* Ni2HgSi(110) slab in P4/mmm, no. 123, 16.1-Å-thick slab: SevenNet-l3i5 (machine-learned potential) E_surf 0.53 J m⁻²
* BiNbO4 in Pnna, Cl substituting for O (2-fold site), 1 in 32: HSE06 theoretical largest Eg near the Fermi energy 3.272 eV, theoretical energy separation between the highest filled and lowest empty states 0.799 eV, total spin magnetic moment of the cell 1 μB, maximum spin magnetic moment on a single atom 0.218 μB; vs experiment: undoped BiNbO4 (Pnna): band gap = 3.08 eV (powder, diffuse reflectance)
* SnGeSi2O8 in P1, no. 1: SevenNet-l3i5 (machine-learned potential) V/N 18.6 Å³/atom
* ZnTe in F-43m, (110) surface, 6.6 Å film: PBE0@PBE theoretical band-gap energy 3.15 eV; vs experiment: bulk ZnTe (F-43m): band gap = 2.26 eV
* BiBa3N in P63/mmc, no. 194: AM05 V/N 33.6 Å³/atom
* BiSbTe3, neutral missing Bi atom in a sheet, 20-atom supercell: PBEsol (remark: doubtful: the moment doesn't fit the electron count, so bands are partly filled on this k-mesh) total spin magnetic moment of the cell 0.677 μB, maximum spin magnetic moment on a single atom 0.042 μB
* InP(110) slab, 6.2-Å-thick slab: PBE ionization energy 5.20 eV; vs experiment: ionisation energy = 5.85 eV ((110) face, photoemission)
* H4FeMnO4 in P2/m: r2SCAN+rVV10 (remark: not the ground state) theoretical energy separation between the highest filled and lowest empty states 0.519 eV
* VNbO4 in I41md, no. 109, W-on-Nb substitution, with 25% tungsten: AM05 near-Fermi-level density of states (DOS, window half-width ≈ 0.4 eV) 0.439 states/eV per atom, degree of spin polarisation around EF 73.73 %, total spin magnetic moment of the cell 8.984 μB, maximum spin magnetic moment on a single atom 1.869 μB
* Ti3SeS2 in Cm, no. 8: PBEsol smallest interatomic separation 2.423 Å
* Ge3SiO8 in Cmmm, neutral Si-on-Ge antisite (site 1 of 2), 24-atom cell, from the pure elements: PBE (remark: doubtful) ΔEf -2.60 eV
* MnFe2Co in Imma, no. 74: PBEsol V/N 11.0 Å³/atom
* MoAl5 in P6322, no. 182: PBEsol E_f -0.24 eV/atom
* ordered Sb2S1.5Te1.5(010) slab in C2/m, no. 12, 4.1-Å-thick slab: PBEsol CBM depth below vacuum 3.34 eV
* Si5C3 in P-43m: r2SCAN V/N 12.5 Å³/atom
* MgC2 in I4/mmm, no. 139, N-on-C substitution, sublattice concentration 1/16: LDA theoretical largest Eg near the Fermi energy 1.491 eV, theoretical energy separation between the highest filled and lowest empty states 0.000 eV